Computed values

1. ordered Mg0.25Zn0.75O (space group P3m1), neutral native magnesium interstitial (Mg_i), under -2% of biaxial strain in the (0001) plane, 32-atom cell: DFT (PBEsol) theoretical largest energy gap near the Fermi level 0.875 eV, theoretical ε(lowest unoccupied) − ε(highest occupied) 0.875 eV; vs measured: Mg0.25Zn0.75O (alloy, P63mc): band gap = 3.83 eV (film, optical absorption)
2. 3C-SiC (space group F-43m), (110) surface, 10.8 Å film, hydrogen-capped: revPBE valence band maximum below the vacuum level 5.0 eV
3. nevskite (bismuth monoselenide): PBE+D3(BJ) unit-cell edge length a 4.220 Å, lattice constant c 22.63 Å; vs measured: a = 5.99 Å (298 K)
4. Sc3InGaN5 (space group Cm): SevenNet-0 (machine-learned potential) Voigt–Reuss–Hill shear modulus 100.4 GPa, Young's modulus E in the Hill approximation 257.3 GPa, Γ-point frequency of the computational cell's topmost phonon branch 562.1 1/cm
5. ordered Hf0.25Ti0.75, slab model of the (0001) surface, about 9 Å thick, with Al for the outermost Hf: DFT (PBEsol) mean nearest-neighbour (NN) spacing 2.736 Å, vertical height h between the lowest and highest atoms 7.051 Å, substituent–host nearest-neighbor distance in the film 2.861 Å
6. ordered Mg0.5Zn0.5O (space group R3m): DFT (PBEsol) unit-cell edge length a 3.232 Å, lattice constant c 15.69 Å
7. ordered W0.75Mo0.25Se1.75Te0.25 (space group Cm), neutral missing selenium atom (v_Se) (site 5 of 7), 24-atom cell: rev-vdW-DF2 theoretical largest energy gap near the Fermi level 0.442 eV, theoretical ε(lowest unoccupied) − ε(highest occupied) 0.442 eV
8. cubic perovskite strontium titanium oxide, neutral interstitial hydrogen atom (H_i), 40-atom cell: PBE+U M_tot per cell 1 μ_B, maximum site-projected spin moment 0.422 μ_B